compound & space group & case & experimental value & method & remark & result \\
\hline
Zr$_2$Ir & I4/mcm, #140 & - & - & rev-vdW-DF2 & - & lowest zone-centre optic mode frequency (negative when imaginary) 69.48 cm⁻¹ \\
Ag5Pd & R32 & - & - & HSE06 & - & lowest zone-centre optic mode frequency (negative when imaginary) 69.82 cm⁻¹ \\
Lu$_2$HfN$_3$ & P$\bar{3}$m1, #164 & - & - & PBEsol & - & lowest zone-centre optic mode frequency (negative when imaginary) 102.2 cm⁻¹ \\
In$_3$GaSbAs$_3$ & Amm2, #38 & (100) plane strained biaxially by +2.4% & - & PBEsol & - & lowest zone-centre optic mode frequency (negative when imaginary) 42.40 cm⁻¹ \\
Mo$_2$TiSi$_3$ & Amm2, #38 & - & - & HSE06 & - & lowest zone-centre optic mode frequency (negative when imaginary) 120.8 cm⁻¹ \\
BaSc$_2$As$_2$ & I4/mmm, #139 & - & - & HSE06 & - & lowest zone-centre optic mode frequency (negative when imaginary) 55.47 cm⁻¹ \\
Heusler YPd$_2$Sn & - & under an applied pressure of 5 GPa & YPd2Sn (Fm-3m) at ambient pressure: electron–phonon coupling constant 0.7 (polycrystal, by McMillan's formula, inverted McMillan formula from Tc and the Debye temperature) & r2SCAN & - & lowest zone-centre optic mode frequency (negative when imaginary) 74.10 cm⁻¹; electron-phonon coupling parameter 1.292; average distance an electron travels between collisions at 300 K 2.778 nm \\
NaO3 & P21 & at 5 GPa & - & r2SCAN & doubtful: the cell's symmetry or starting geometry may have kept it from a lower structure & lowest zone-centre optic mode frequency (negative when imaginary) 86.79 cm⁻¹ \\
SrAgBi & I4$_1$md, #109 & under an applied pressure of 1 GPa & - & r2SCAN & - & lowest zone-centre optic mode frequency (negative when imaginary) 25.73 cm⁻¹ \\
Cs$_4$TeSe & P4/mmm, #123 & - & - & PBEsol+D3(BJ)-ATM & - & lowest zone-centre optic mode frequency (negative when imaginary) 38.54 cm⁻¹; ε$_∞$ (isotropic average) 3.794; n$_∞$ (orientational average) 1.948 \\
Cs2InBiCl6 & Fm-3m & - & - & r2SCAN & - & lowest zone-centre optic mode frequency (negative when imaginary) -37.57 cm⁻¹ \\
antimony triselenide & P2$_1$/m, #11 & - & - & PET-OMAD-S (machine-learned potential) & - & lowest zone-centre optic mode frequency (negative when imaginary) 43.20 cm⁻¹ \\
HfWAu$_8$ & Cmmm, #65 & - & - & PET-MAD-S 1.6 (machine-learned potential) & - & lowest zone-centre optic mode frequency (negative when imaginary) 42.15 cm⁻¹ \\
HfSn$_2$S$_6$ & R$\bar{3}$, #148 & under an applied pressure of 2 GPa & - & PET-OMAD-S+D3(BJ) (machine-learned potential) & - & lowest zone-centre optic mode frequency (negative when imaginary) 55.53 cm⁻¹ \\
PbRu$_2$O$_6$ & P$\bar{3}$1m, #162 & - & - & HSE06 & - & lowest zone-centre optic mode frequency (negative when imaginary) -111.8 cm⁻¹ \\
SrBeSbH & P3m1 & -1.5% uniaxial strain along [0001] & - & LDA & - & lowest zone-centre optic mode frequency (negative when imaginary) 134.4 cm⁻¹ \\